Compound, Space group, System, Method, Remark, Result, measured
Cd5HgS3Te3, Cm, "+1.6% biaxial strain in the (001) plane, other dimensions held", LAK, -, calculated smallest direct gap 0.789 eV, -
Hg2S2SnTe, P3m1, -, AM05, -, density of states within about 0.2 eV of the Fermi level 0.267 states/eV per atom, -
lead zinc tungstate, Fm-3m, -, PET-OMAD-S (machine-learned potential), -, bulk modulus 148 GPa, -
AlAu2GaSSe3, P1, on the lattice of Ag2AlGaSSe3, evGW0@r2SCAN, -, calculated band gap 2.5 eV, -
C16H4F10N4, P-1, at 1 GPa, rev-vdW-DF2, doubtful, hole mass (harmonic mean over directions) 2.552 m_e, -
NZn, F-43m, on the lattice of CoN, HSE06, -, calculated band gap 0.0 eV, -
Al6SSe3Te2, P3m1, -, PBEsol+D3, -, mean electron mass 0.45 m_e, -
GaMnNO, Pca2_1, -, r²SCAN, not the ground state, onset of strong absorption (10 per μm) 3.763 eV; reflectance at 589 nm 15.11 %; extinction coefficient at 589 nm 0.138; refractive index at 193 nm 2.405; extinction coefficient at 193 nm 1.010, -
NbCrIr6, P4/mmm, -, SevenNet-l3i5 (machine-learned potential), -, energy of formation -0.4 eV/atom, -
HgMg3S3Te, P3m1, -, TASK, -, mean electron mass 0.28 m_e, -
ruthenium monosilicide, Fm-3m, -, PBEsol, -, density of states within about 0.2 eV of the Fermi level 0.392 states/eV per atom; energy relative to the P4/nmm structure 515.3 meV/atom, -
C4Nb3, Immm, -, r²SCAN, -, energy of formation 0.2 eV/atom, -
Co2Fe3Ni3Pt4, P2/m, -, EAM (force field), -, bulk modulus 192 GPa, -
Co4SnZn3, I4/mmm, -, SCAN+rVV10, -, energy of formation 0.1 eV/atom, -
Cd2FePt3, P4/mmm, -, HSE06, -, net moment 0.7 μB/atom, -
La2O6ScY, P-6m2, -, SevenNet-0 (machine-learned potential), -, volume 20 Å³/atom, -
RbS2Sc, P6_3/mmc, -, r2SCAN+D3(BJ)+SOC, -, volume 24 Å³/atom, "RbS2Sc (R-3m): volume = 23.98 Å³/atom (293 K, diffraction)"
AlCo2Cu4, R3m, -, r²SCAN, doubtful, energy of formation 0.0 eV/atom, -
CsCl-type InLa, Pm-3m, -, r2SCAN+rVV10, -, density of states within about 0.2 eV of the Fermi level 0.455 states/eV per atom; mean Fermi velocity 4.159 10⁵ m/s, -
barium dititanate, C2/m, -, r²SCAN, -, volume 13 Å³/atom, volume = 12.68 Å³/atom (diffraction)
AgBiCu2F8, I-4, -3.6% uniaxial strain along [110], r²SCAN, doubtful, "uniaxial stress, positive in tension -2.954 GPa", -
La6C2SnSb, Fm-3m, -, PBEsol, -, bulk modulus 68 GPa, -
palladium diphosphide, Pa-3, -, PBEsol, -, Poisson's ratio (Hill average) 0.256; longitudinal speed of sound in a polycrystal 6.879 km/s; transverse speed of sound in a polycrystal 3.941 km/s; elastic Debye temperature 524.0 K, -
Au2HgGeS4, Pmn21, -, r²SCAN, -, volume 24 Å³/atom, -
CFI3, Pnma, on the lattice of CBr3F, HSE06+D3(BJ), -, mean electron mass 0.82 m_e, -
Pb2GeO4, I4/mmm, at 16 GPa, PBEsol, -, hole mass (harmonic mean over directions) 0.522 m_e, -
SeTeTi2, P-6m2, -, BEEF-vdW, -, density of states within about 0.2 eV of the Fermi level 0.686 states/eV per atom; mean Fermi velocity 1.967 10⁵ m/s, -
Al4Ba, I4/mmm, -0.75% biaxial strain in the (001) plane, PBEsol+D3, -, volume 22 Å³/atom, -
AgV3, Pm-3m, -, AM05, -, calculated band gap 0.0 eV, -
lanthanum chromite, Pnma, -, PET-OMat-S (machine-learned potential), not the ground state, volume 12 Å³/atom, "volume = 11.76 Å³/atom (293 K, diffraction)"
N2OZr2, C2/m, +2% biaxial strain in the (100) plane, MACE-MPA-0 (machine-learned potential), -, volume 13 Å³/atom, -
Al3As2Ga3Sb4, P3m1, "-2.4% biaxial strain in the (10-10) plane, other dimensions held", r²SCAN, -, "energy relative to the unstrained cell 14.94 meV/atom; mean in-plane stress, positive in tension -3.850 GPa", -